DFT results

PET-OMat-S (machine-learned potential) predicts that AlAs3In2 [No. 164] has a B0 of 62 GPa.
GGA-PBEsol predicts that C5TiW3Zr [No. 160] (+1.2% isotropic strain within the (0001) plane) has a calculated band gap Eg of 0.00 eV.
GGA-PBEsol gives paraelectric lithium tantalate (under an applied pressure of 16 GPa) an a-axis length of 5.047 Å, a unit cell dimension c of 13.28 Å, a volumetric mass density of 8.021 g/cm^3, an average nearest-neighbor distance of 1.866 Å, a shortest Li–X distance (X in the first shell) of 1.844 Å and a longest Li bond length in the first coordination shell of 1.844 Å. Experiment gives LiTaO3 (R3c) at ambient pressure a density of 7.454 g/cm³. Experiment gives LiTaO3 (trigonal, R-3c) at ambient pressure a = 5.22, c = 13.763 Å.
r²SCAN predicts that Hf5NbC6 [C2/m] has an a-axis length of 16.92 Å, a b lattice parameter of 3.256 Å, a unit cell dimension c of 5.639 Å, a volumetric mass density of 11.99 g/cm^3, an average nearest-neighbor distance of 2.289 Å and a β angle of the conventional unit cell of 109.4 degrees.
Stillinger-Weber (force field) predicts that a 2D sheet of WS2 (tungsten disulfide) (uniaxial ΔL/L0 = +1% along the in-plane direction orthogonal to a shortest lattice vector) has an energy relative to the unstrained structure of 1.078 meV atom⁻¹ and a uniaxial stress (tension positive) of 1.214 N/m.
MACE-MPA-0 (machine-learned potential) gives rock salt zirconium nitride [No. 225] a B0 of 250 GPa. When ZrN (Fm-3m) is measured, the bulk modulus is 248 GPa.
GW (G0W0 from PBEsol) gives ordered Zr0.5Hf0.5O2 [No. 115] a calculated band gap Eg of 6.00 eV.
rigid-ion Morse (force field) gives ordered Mg0.2Zn0.8O [No. 12] a cell volume per atom of 9.1 Å3/atom.
LDA predicts that Au3Pt4 [No. 160] (+3% axial strain along [0001] at fixed cross-section) has an average DOS within approximately ±0.2 eV of the Fermi level of 0.923 states/eV per atom and a uniaxial stress (tension positive) of 8.462 GPa.
GGA-PBEsol gives Ag2GeIn [No. 225] (fixed Ni2InGe cell) an average DOS within approximately ±0.2 eV of the Fermi level of 0.465 states/eV per atom and a mean carrier speed at the Fermi energy of 8.145 10⁵ m/s.
GGA-PBEsol gives Ag2Nb4O11 [No. 12] a lowest q = 0 optical phonon frequency ν_opt (minus sign if imaginary) of 55.54 cm⁻¹.
GGA-PBEsol predicts that TiVO4 [Cmmm] (-1.2% biaxial strain in the (100) plane) has a longest V bond length in the first coordination shell of 1.936 Å and a strain along the (100) plane normal of 0.440 %.